Simulation summary

Sn2Ge2SSe3 in Pm, no. 6, 4/4 SL; DFT (LDA) (remark: doubtful: it includes the strain energy of another functional's geometry); enthalpy of formation -0.33 eV/atom
wurtzite indium phosphide; DFT (LDA); average volume per atom 24.6 Å³/atom [expt.: InP (F-43m): volume = 25.03 Å³/atom (diffraction)]
SiGeO4 in Cmmm, no. 65, 1/1 SL; DFT (PBE); density 5.136 g/cm³; average nearest-neighbor distance ⟨dNN⟩ 1.824 Å; a 6.131 Å; unit cell dimension b 6.206 Å; c-axis length 2.799 Å; mean interatomic distance between germanium and its 6 nearest neighbouring atoms 1.900 Å
SnS2 (tin disulfide), two-dimensional structure, bilayer, 180° twist, S on top of Sn; revPBE+D3; electron affinity 5.21 eV